Computed values

We ran MACE-MPA-0 (machine-learned potential) on ZrCoGe [P4/nmm, tetragonal] and found that its second-order elastic constant C<sub>44</sub> is 72.15 GPa, its Poisson's ratio (Voigt–Reuss–Hill average) is 0.286, its polycrystalline longitudinal elastic wave velocity v<sub>l</sub> is 5.700 km/s, its aggregate shear-wave velocity V<sub>S</sub> is 3.120 km/s and its Debye temperature derived from elastic moduli is 412.3 K.
When LaGa2Cu3O6 [C2/m] is calculated with HSE, the mean atomic volume is 13.0 Å³ per atom.
We ran SevenNet-0 (machine-learned potential) on HfZr2Pd [P4/mmm] and found that its second-order elastic constant C<sub>44</sub> is 21.77 GPa, its Poisson's ratio (Voigt–Reuss–Hill average) is 0.425, its polycrystalline longitudinal elastic wave velocity v<sub>l</sub> is 4.085 km/s, its aggregate shear-wave velocity V<sub>S</sub> is 1.473 km/s and its Debye temperature derived from elastic moduli is 180.7 K.
We ran r2SCAN+D3(BJ) on Pt<sub>3</sub>SSe<sub>2</sub>Te<sub>3</sub> [P3m1, trigonal] (+1% uniaxial strain along [1-100]) and found that its a is 3.897 angstrom, its lattice parameter c is 15.37 angstrom, its theoretical density is 9.569 g/cm3, its mean nearest-neighbor separation is 2.580 angstrom, its shortest bond length from Te to its first coordination sphere is 2.624 angstrom and its longest Te–neighbour distance in the first coordination sphere is 2.646 angstrom.
When BaAsO3 [Fm-3m] is calculated with GGA-PBEsol, the harmonic mean of the directional hole effective masses is 0.626 m0, the Voigt–Reuss–Hill shear modulus is 81.09 GPa, the Young's modulus (Voigt–Reuss–Hill average) is 205.9 GPa, the Poisson's ratio (Voigt–Reuss–Hill average) is 0.270 and the polycrystalline longitudinal elastic wave velocity v<sub>l</sub> is 6.197 km/s.
We ran HSE on NbWMo<sub>2</sub> [P4/mmm, tetragonal] and found that its lowest zone-centre optic mode frequency (negative when imaginary) is 154.2 1/cm.
When CuSbN<sub>2</sub> [I-42d, tetragonal] is calculated with r²SCAN, the mean atomic volume is 13.3 Å³ per atom.
When LuCuAl [P63/mmc] is calculated with LDA, the calculated bandgap energy is 0.00 eV.
Measurements on unstrained NaGaO2 (β-NaFeO2 type, Pna21) find a density of 3.91 g/cm³. When sodium gallate (NaGaO<sub>2</sub>) [I-42d, tetragonal] (-1% biaxial strain in the (100) plane) is calculated with r²SCAN, the lattice parameter c is 7.591 angstrom, the theoretical density is 4.088 g/cm3, the mean nearest-neighbor separation is 1.962 angstrom, the shortest bond length from Ga to its first coordination sphere is 1.844 angstrom, the longest Ga–neighbour distance in the first coordination sphere is 1.848 angstrom and the strain perpendicular to the (100) plane is 0.734 %.
Experimentally, MgGeO3 (phase not stated) has a formation enthalpy of -1208.3 kJ/mol (298 K). We ran HSE on ilmenite-type magnesium metagermanate [R-3, rhombohedral] and found that its formation energy is -2.20 eV per atom.
We ran G0W0+BSE on MgZnO<sub>2</sub> [I4<sub>1</sub>/amd, tetragonal] (-2.25% biaxial strain in the (001) plane, other dimensions held) and found that its n(589 nm) with excitonic effects is 1.912.
We ran PET-MAD-S 1.6 (machine-learned potential) on MgAlSiN3 [P21] and found that its mean atomic volume is 10.6 Å³ per atom.
We ran MN12-SX on AlB<sub>2</sub>N<sub>3</sub> [Cmc2<sub>1</sub>, orthorhombic] (at 12 GPa) and found that its calculated E<sub>g</sub>^dir is 6.300 eV.
Experimentally, AgNbO3 (Pbcm) has a volume of 12.15 Å³/atom (292 K, diffraction). We ran LDA on silver niobate (AgNbO<sub>3</sub>) [P4mm, tetragonal] and found that its mean atomic volume is 12.1 Å³ per atom.
When LiZrPdIn [F-43m, cubic] is calculated with mTASK (remark: doubtful), the electron effective mass m* is 1.13 m0.
We ran GGA-PBEsol on Na<sub>2</sub>BaS<sub>2</sub> [P-3m1, trigonal] and found that its harmonic mean of the directional hole effective masses is 0.920 m0, its Voigt–Reuss–Hill shear modulus is 21.45 GPa, its Young's modulus (Voigt–Reuss–Hill average) is 53.92 GPa, its second-order elastic constant C<sub>11</sub> is 64.70 GPa and its second-order elastic constant C<sub>12</sub> is 22.33 GPa.
When Ba3SrN4Br2 [P1] is calculated with PET-OMat-S (machine-learned potential), the Voigt–Reuss–Hill shear modulus is 18.37 GPa, the Young's modulus (Voigt–Reuss–Hill average) is 46.68 GPa, the Poisson's ratio (Voigt–Reuss–Hill average) is 0.270, the polycrystalline longitudinal elastic wave velocity v<sub>l</sub> is 3.499 km/s, the aggregate shear-wave velocity V<sub>S</sub> is 1.963 km/s and the Debye temperature derived from elastic moduli is 222.7 K.
When tin dioxide (SnO<sub>2</sub>) [P2<sub>1</sub>, monoclinic] is calculated with GGA-PBEsol (remark: doubtful), the b lattice parameter is 9.634 angstrom.
We ran optB88-vdW on Pd3Ge2 [P-3m1] and found that its mean atomic volume is 17.0 Å³ per atom.
We ran r²SCAN on TiGaSi [Cmcm, orthorhombic] (at 6 GPa) and found that its a is 3.604 angstrom, its b lattice parameter is 13.31 angstrom, its lattice parameter c is 3.577 angstrom, its theoretical density is 5.640 g/cm3, its mean nearest-neighbor separation is 2.520 angstrom and its shortest bond length from Ga to its first coordination sphere is 2.540 angstrom.
We ran HSE on Ba<sub>3</sub>Sr [Fm-3m, cubic] and found that its calculated bandgap energy is 0.00 eV.
When Zr<sub>2</sub>Ta<sub>2</sub>CN [P2/m, monoclinic] is calculated with HSE, the mean atomic volume is 14.9 Å³ per atom.
When TiMoGe [I4/mmm, tetragonal] is calculated with MACE-MPA-0 (machine-learned potential), the lowest zone-centre optic mode frequency (negative when imaginary) is 111.2 1/cm.
When Li2NaInCl6 [R3] (-0.8% biaxial strain in the (10-10) plane) is calculated with r2SCAN+D3(BJ), the mean atomic volume is 21.3 Å³ per atom.
As measured, BaBiSe3 (orthorhombic BaBiSe3 type, P212121) has a band gap of 0.9 eV (powder, 300 K, diffuse reflectance). We ran r²SCAN on BaBiSe<sub>3</sub> [C2/m, monoclinic] and found that its calculated bandgap energy is 1.27 eV.
When Ni2CuAl3 [P2/m] is calculated with MS1, the calculated bandgap energy is 0.00 eV.
When CuAgAl<sub>2</sub>C<sub>2</sub>O<sub>2</sub>Cl<sub>8</sub> [P1, triclinic] is calculated with rVV10, the lowest zone-centre optic mode frequency (negative when imaginary) is 27.44 1/cm.
When AlB<sub>2</sub>N<sub>2</sub>P [I-4m2, tetragonal] (at 20 GPa) is calculated with GGA-PBEsol, the calculated bandgap energy is 0.53 eV.
We ran r2SCAN+SOC on Cu<sub>8</sub>SnSi [P4/m, tetragonal] and found that its formation energy is 0.01 eV per atom.
When Y3Ga5O4 [C2] is calculated with HSEsol, the mean atomic volume is 17.3 Å³ per atom.
We ran HISS on TaNb<sub>3</sub>Mo<sub>3</sub>Al [R3, rhombohedral] and found that its calculated bandgap energy is 0.00 eV.
We ran rSCAN on ZnCd<sub>4</sub>S<sub>2</sub>Te<sub>3</sub> [R3m, rhombohedral] and found that its calculated bandgap energy is 0.49 eV.